DFT results

Experiment gives unstrained Ge (4-layer polytype, P63/mmc) a highest zone-centre phonon of 299 cm⁻¹ (powder, Raman). When lonsdaleite germanium (+2.4% biaxial strain in the (0001) plane) is calculated with GGA-PBE (remark: without LO-TO splitting), the top zone-centre optical mode is 272 1/cm.